Calculated properties

| Formula | Space group | System | experiment | Method | Remark | Result |
|---|---|---|---|---|---|---|
| Sb2Te3 | R-3m | - | - | LDA | - | elastic stiffness constant C44 37.21 GPa; isotropic Poisson ratio (VRH) 0.243 |
| ZrNbF6 | Fm-3m | - | - | PBEsol | - | a-axis lattice constant 8.240 angstrom; D_calc 3.540 g/cm^3; average nearest-neighbor distance 2.058 angstrom; shortest bond length from Zr to its first coordination sphere 2.057 angstrom; longest Zr bond length in the first coordination shell 2.057 angstrom |
| EuAgBi | P6_3/mmc | biaxially strained by +3% in the (0001) plane | - | PBE | - | largest atomic spin magnetic moment 7.057 μB |
| Sr2Bi2Se5 | P-3m1 | - | - | HSE06 | - | calculated direct band gap 1.195 eV |
| WMoTe4 | - | sheet | - | r²SCAN | - | valence band maximum below the vacuum level 4.95 eV |
| GeSc2S2Te2 | R3m | - | - | LDA | - | volume 24.9 Å³ per atom |
| ZrSi2O6 | C222 | - | - | PBE0@PBE | - | calculated band-gap energy 7.49 eV |
| SnGeSeTe | Pm | applied [100]–[010] shear of +3.6% | - | HSE06@PBE | - | calculated direct band gap 0.972 eV |
| MgAl2S2Se2 | I4_1md | - | - | LDA | - | conduction-band effective mass 0.37 mₑ |
| Fe2PtNi9 | P4/mmm | uniaxial strain ∥ [100]: +1% | - | PBE | - | net spin moment 0.97 μB per atom |
| ZrNbN2 | P4/mmm | biaxially strained by +1% in the (001) plane | - | PBE | - | calculated band-gap energy 0.00 eV |
| zinc-blende GaN | F-43m | +2.4% biaxial strain in the (001) plane | unstrained GaN (P63mc): volume 11.52 Å³/atom (diffraction) | Stillinger-Weber (force field) | - | volume 11.8 Å³ per atom |
| Mo3Sb7 | Im-3m | - | - | r²SCAN | - | formation energy 0.00 eV per atom |
| BaNiO3-type BaTiS3 | - | - | - | WC | - | formation energy -1.90 eV per atom |
| triclinic Mn4Al11 | - | - | - | LDA | - | largest atomic spin magnetic moment 0.922 μB |
| Ag2Cu7Sn2Bi | P3m1 | - | - | SevenNet-l3i5 (machine-learned potential) | doubtful: it relaxed to a cell whose proportions differ from the given one's by over 8% | elastic stiffness constant C11 124.4 GPa; elastic stiffness constant C12 95.38 GPa; elastic stiffness constant C13 70.67 GPa; elastic stiffness constant C33 89.67 GPa; elastic stiffness constant C44 -0.99 GPa |
| alpha-Hf | - | uniaxial strain ∥ [11-20]: +1% | unstrained Hf (P63/mmc): volume 22.35 Å³/atom (diffraction) | r²SCAN | - | volume 22.3 Å³ per atom |
| LiPbTiH6 | I-4m2 | - | - | vdW-DF-cx | - | largest atomic spin magnetic moment 0.417 μB |
| TiSi2C3 | I-4m2 | +2% biaxial strain in the (001) plane, other dimensions held | - | GW (G0W0 from PBE) | - | calculated band-gap energy 1.37 eV |
| ScGe2SbSe5 | P3m1 | biaxially strained by -0.75% in the (0001) plane | - | rev-vdW-DF2 | - | ε_zz (z normal to the (0001) plane) 0.566 % |
| hcp Ag | - | - | - | PBEsol | - | ρ_0λ along c 8.925 10⁻¹⁶ Ω m² |
| W2MoS5Se | - | atomically thin sheet | - | WC | doubtful | electron affinity (EA) 4.19 eV |
| CaCu5-type YCu5 | P6/mmm | -1.5% biaxial strain in the (0001) plane | - | r²SCAN | - | strain energy 4.872 meV atom⁻¹; average in-plane stress (σ_xx + σ_yy)/2 (tensile > 0) -3.047 GPa |
| YAlN2 | P3m1 | - | - | r²SCAN | - | volume 14.3 Å³ per atom |